Calculated properties

Ru3Ni2Cu in P4mm / DFT (r2SCAN) / average volume per atom: 12 Å³/atom
Gd3TiO in P-4m2, on the lattice of Gd3ZrO / DFT-PBEsol (remark: doubtful) / Debye temperature from elastic constants: 259.1 K
Rb2Sb2OSe3 in P1 / DFT-PBEsol / arithmetic mean of the Voigt and Reuss shear moduli: 5.64 GPa / modulus of elasticity (Hill average): 14.60 GPa / Poisson's ratio (Hill): 0.295 / longitudinal sound speed in the polycrystalline material: 2.142 km/s / S-wave velocity of the polycrystalline material: 1.155 km/s
MnFe in Pmma / DFT-PBEsol / E_f: -0.1 eV per atom
TiMn2Pt in P4/mmm, spins up-up-down-down / DFT (r2SCAN) / magnetization M: 0.0 μB per atom
NiGe3S4 in Pmmm / PBEsol+DMFT / largest persistent d-electron local moment in the paramagnet: 0.576 μ_B / instantaneous d-shell moment (maximum over sites): 1.067 μ_B / mass enhancement m*/m: 2.036
Zn4SSe2Te in Pmm2, at 1 GPa / DFT-PBEsol (remark: doubtful: the k-mesh, or the interpolation on it, may be too coarse) / static dielectric constant: 10
C20H10Br8O4 in P-1 / SevenNet-l3i5+D3(BJ) (machine-learned potential) (remark: doubtful: it relaxed to a cell whose proportions differ from the given one's by over 8%) / arithmetic mean of the Voigt and Reuss shear moduli: 3.47 GPa / modulus of elasticity (Hill average): 9.05 GPa / Poisson's ratio (Hill): 0.303
cobalt distannide in I4/mcm, -1.5% uniaxial strain along [001] / rVV10 / near-Fermi-level density of states (DOS, window half-width ≈ 0.2 eV): 0.483 states/eV per atom
Ca2Au4GaGe3 in P-4m2, +1% uniaxial strain along [001], other dimensions held / DFT (r2SCAN) / near-Fermi-level density of states (DOS, window half-width ≈ 0.2 eV): 0.392 states/eV per atom
silicon disulfide in P6322 / DFT (LDA) / E_f: -0.5 eV per atom; vs observed: SiS2 (Ibam): formation enthalpy = -250.6 kJ/mol (298 K)
B20 PtAl in P213, -2.4% uniaxial strain along [001], other dimensions held / DFT (r2SCAN) / computed band gap: 0.0 eV; vs observed: unstrained PtAl (cubic chiral B20 (FeSi type), P213): band gap = 0 eV (metallic, no gap)
iron monoboride in Pnma, spins ferromagnetic / DFT-PBEsol / magnetization M: 0.6 μB per atom; vs observed: FeB (FeB type, Pnma): saturation moment per atom = 0.56 μB (bulk magnetic measurements)
CaCoSn in P4/nmm / DFT-PBEsol / E_f: -0.4 eV per atom
CuAuInAlTe4 in I-4 / HISS / computed band gap: 1.2 eV
Sc2CI2 in P-3m1, -1% biaxial strain in the (0001) plane / r²SCAN+rVV10 (remark: doubtful: the gap is so narrow that the bands may be crossed or inverted) / computed band gap: 0.1 eV
Ag2CoSiTe4 in I-4 / DFT (r2SCAN) (remark: not the ground state) / magnetization M: 0.4 μB per atom
C4Cl6Ge2O4Ru in P21/c, at 4 GPa / HSE06+D3 / computed direct band gap: 4.388 eV
Ni3In in P63/mmc / hybrid DFT (HSE06) / near-Fermi-level density of states (DOS, window half-width ≈ 0.2 eV): 0.349 states/eV per atom / spin polarisation of the electronic states near the Fermi level: -17.40 % / largest atomic spin magnetic moment: 0.613 μ_B
trinickel diselenide in Cmcm, on the lattice of Ni3S2 / DFT (r2SCAN) / mean nearest-neighbour (NN) spacing: 2.302 Å / first-shell ⟨d⟩ at the Se site: 2.356 Å
HfMnPtRh in F-43m / PET-OMat-S (machine-learned potential) / frequency of the lowest Γ-point optical mode (negative values denote imaginary frequencies): 91.30 cm⁻¹
PO2 in Im-3 / DD-r²SCANH / computed band gap: 6.4 eV
HfZr2CoNi2Al3 in Amm2, -1% biaxial strain in the (001) plane / r²SCAN+SOC / average volume per atom: 15 Å³/atom
montroydite (mercuric oxide), -2.4% uniaxial strain along [010] / rev-vdW-DF2 / hole eff. mass (directional harmonic avg.): 1.261 m_e / median energy of optical excitations: 4.886 eV / strain energy: 1.564 meV per atom / uniaxial stress (+ tensile, − compressive): -1.082 GPa